DFT results

- AgAu (P4/nmm), 4 + 4 superlattice: r²SCAN density of states within about 0.4 eV of the Fermi level 0.262 states/eV per atom
- Ir5Ti (Cmmm): r²SCAN energy of formation -0.50 eV/atom
- SnAg2As2 (P-3m1): SevenNet-0 (machine-learned potential) energy of formation 0.04 eV/atom
- Ni6SnMn (P4/mmm), superlattice with 2/2 periodicity: MACE-MPA-0 (machine-learned potential) volume 12.1 Å³/atom
- IrSrO3 (Cmcm): vdW-DF-cx (remark: doubtful: it includes the strain energy of another functional's geometry) energy of formation -1.94 eV/atom
- MgCd3S4 (R3m): HSE lattice constant a 4.126 Å, lattice constant c 40.39 Å, density 4.098 g/cm³, mean distance to the nearest neighbour 2.510 Å, mean distance from S to its 4 nearest neighbours 2.526 Å
- Nb4Pt (R-3m): GGA-PBEsol density of states within about 0.4 eV of the Fermi level 1.016 states/eV per atom
- SnAlBaH (P3m1): r²SCAN volume 24.5 Å³/atom
- SnAt2, two-dimensional structure, bilayer, one layer rotated by 180°, At directly above At: HSE ionization energy 5.65 eV
- SnGa2Al2Ca2Ge (Cmm2), superlattice with 2/2 periodicity: r²SCAN volume 21.1 Å³/atom
- AlTa3 (Cmcm): SCAN+rVV10 (remark: doubtful: it includes the strain energy of another functional's geometry) energy of formation -0.16 eV/atom; vs experiment: AlTa3 (phase not stated): formation enthalpy = -37.2 kJ/mol (298 K, Knudsen effusion mass spectrometry)
- Cu2Ni2NbTi (P-3m1): MACE-MPA-0 (machine-learned potential) volume 13.3 Å³/atom
- RhZr2 (I4/mmm): r²SCAN energy of formation -0.61 eV/atom
- GaYGe (P2/m), superlattice with 1/1 periodicity: vdW-DF-C09 density of states within about 0.4 eV of the Fermi level 0.371 states/eV per atom
- HfPbO3 (Amm2): LAK hole mass (harmonic mean over directions) 0.612 m_e
- CoSmSi (P4/nmm): DFT-LDA density of states within about 0.4 eV of the Fermi level 3.184 states/eV per atom, spin polarisation near the Fermi level 79.32 %, largest spin moment on one atom 5.573 μB
- VGa2PO8 (P-4), superlattice with 1/1 periodicity: MS0 median energy of the optical transitions 8.820 eV
- Ir3PtCoNi (Pc), 2 + 2 superlattice: GGA-PBEsol mean distance from Ni to its 12 nearest neighbours 2.596 Å, mean distance from Co to its 12 nearest neighbours 2.591 Å
- CuNb5 (Cmmm): PET-MAD-S 1.6 (machine-learned potential) volume 17.1 Å³/atom
- ZrTiNi2Pd2 (Cmmm), 1 + 1 superlattice: MACE-MPA-0 (machine-learned potential) shear modulus (Hill average) 49.26 GPa, Young's modulus (Hill average) 131.5 GPa, highest zone-centre vibration of the computed cell 217.9 cm⁻¹, Poisson's ratio (Hill average) 0.334, longitudinal speed of sound in a polycrystal 4.843 km/s, transverse speed of sound in a polycrystal 2.416 km/s
- PNCl2 (Cmc21): GW (G0W0 from HSE06) calculated band gap 7.87 eV
- δ′-NbN (P63/mmc): r²SCAN volume 10.7 Å³/atom; vs experiment: volume = 10.55 Å³/atom (diffraction)
- ReSSe (F-43m): GGA-PBEsol mean electron mass 0.43 m_e
- Ca2Ag3Ga (R-3m): r2SCAN+SOC density of states within about 0.4 eV of the Fermi level 0.474 states/eV per atom
- GaAlZn2Y (Pma2), superlattice with 2/2 periodicity: PET-MAD-S 1.6 (machine-learned potential) bulk modulus 80 GPa
- PtYGe2 (Cmcm): r2SCAN+rVV10 density of states within about 0.4 eV of the Fermi level 0.302 states/eV per atom
- Ga2B2P3Sb (P3m1): GGA-PBEsol volume 17.0 Å³/atom
- BaSr2CaIr4 (Pm), 1 + 1 superlattice: mBEEF density of states within about 0.4 eV of the Fermi level 0.542 states/eV per atom
- WFePt2 (P4/mmm): AM05 net moment 0.83 μB/atom
- MoNbSe4 (R3m), superlattice with 2/2 periodicity: GFN1-xTB (tight binding) density of states within about 0.4 eV of the Fermi level 0.514 states/eV per atom
- BiMg2Ba2SbH2 (P4mm), superlattice with 1/1 periodicity: r²SCAN volume 26.2 Å³/atom
- Sn3Al2Sr2 (C2/m): r²SCAN mean distance from Al to its 9 nearest neighbours 3.185 Å